DFT results

formula; space group; measured; method; remark; formation energy [eV per atom]
CoCuAl6 intermetallic; P-6m2; -; DFT (LDA); -; -0.18
barium zirconium telluride BaZrTe3; P63/mmc; -; SevenNet-0 (machine-learned potential); -; -1.24
Al2PAs; Pmn21; -; PBE+D3(BJ); -; -0.50
magnesium iridium phosphide MgIrP2; R3m; -; optB88-vdW; doubtful: it includes the strain energy of another functional's geometry; -0.23
tungsten titanium ruthenium oxide W2TiRuO8; P2/m; -; DFT-PBE; -; -1.99
magnesium manganese sulfide MgMnS2; Cm; -; DFT-PBE; not the ground state; -0.85
strontium scandium tantalum oxide Sr2ScTaO6; P4/mmm; -; DFT-r2SCAN; -; -3.46
CdMgSSe; Pmm2; -; DFT-PBEsol; -; -0.95
ZrW2TiSi4; Pm; -; WC; doubtful: it includes the strain energy of another functional's geometry; -0.41
CsCl-type AlRu; -; formation enthalpy -124 kJ/mol, or -0.643 eV per atom (give or take 0.017, by direct synthesis calorimetry); SCAN; -; -0.82
cadmium mercury sulfide CdHgS2; P3m1; -; PBE+D3; doubtful: it includes the strain energy of another functional's geometry; -0.48
TlSe; I4/mcm; TlSe (α, I4/mcm): formation enthalpy -61 kJ/mol, or -0.316 eV/atom (298.15 K, electrochemical cell); DFT-PBE; -; -0.25
YCuAs2; P4/nmm; -; DFT-PBE; -; -0.83
rock-salt magnesium oxide; -; formation enthalpy -601.6 kJ/mol (298 K, microcrystal); DFT-PBEsol; -; -2.82
Au2AgGa; P-6m2; -; SevenNet-l3i5 (machine-learned potential); doubtful: it relaxed to a cell whose proportions differ from the given one's by over 8%; -0.10
BeSc2P2S; P-6m2; -; PET-MAD-S 1.6+D3(BJ) (machine-learned potential); -; -1.14